DFT results

[DFT (PBEsol)] HfPd2Mn (I4/mmm): density of states within about 0.2 eV of the Fermi level = 0.701 states/eV per atom, mean Fermi velocity = 4.110 10⁵ m/s, spin polarisation near the Fermi level = -53.50 %, largest spin moment on one atom = 3.381 μB, Poisson's ratio (Hill average) = 0.317, longitudinal speed of sound in a polycrystal = 4.653 km/s
[DFT (PBEsol)] AlN (R3m), at 5 GPa: volume = 10.2 Å³ per atom; vs experiment: AlN (P63mc) at ambient pressure: volume 10.43 Å³/atom (diffraction)
[DFT (PBEsol)] MnRh2Sn (I4/mmm): bulk modulus = 196 GPa
[DFT (r2SCAN)] BeAg2GeSe4 (I-42m): volume = 23.0 Å³ per atom